First-principles data

compound; space group; system; method; calculated E_gap [eV]; observed
stibnite (Sb2S3); -; -; r2SCAN+rVV10; 1.47; band gap 1.71 eV (stibnite, orthorhombic, powder, UV-vis reflectance)
In3Ga2P3As2; Imm2; -; GAM; 0.36; -
CuGaSe2; P-4m2; -; DFT (r2SCAN); 0.23; CuGaSe2 (chalcopyrite, I-42d): band gap 1.67 eV
monoclinic lithium oxide LiO8; C2/m; -; r2SCAN+D3(BJ); 0.00; -
tetragonal Hf-Rh-Au compound Hf2RhAu; P4/mmm; on the lattice of Hf2RhZn; HISS; 0.00; -
Ba4MgZn; P4/mmm; -; hybrid DFT (HSE06); 0.00; -
monoclinic SnK2SeTe; P21/m; -; BLYP; 0.93; -
hexagonal yttrium rhodium boride YRh3B2; P6/mmm; -; hybrid DFT (HSE06); 0.00; -
trigonal MoMgTeO6; P312; on the lattice of MgMnTeO6; DFT-PBEsol; 0.83; -
tetragonal ordered W0.5Mo0.5Pd2; P4/mmm; -; hybrid DFT (HSE06); 0.00; -
tetragonal Sr-Mo-Ir compound SrMoIr; P4/nmm; -; SCAN; 0.00; -
tetragonal ordered Zr0.25Hf0.75N; I4/mmm; on the lattice of ZrTi3N4; hybrid DFT (HSE06); 0.00; -
monoclinic indium gallium aluminum arsenide In3GaAlAs5; Cm; -; r2SCAN-L; 0.37; -
cubic Cu-Al compound CuAl; Pm-3m; +2.4% biaxial strain in the (001) plane, other dimensions held; HISS; 0.00; unstrained CuAl (body-centered orthorhombic): band gap 0 eV (metallic, no gap)
GeO2; I4/m; -; DSH; 6.91; GeO2 (rutile, P42/mnm): optical gap 5.35 eV (direct-allowed transition)
monoclinic TlHI2; C2/c; -; DD-r2SCANH; 4.66; -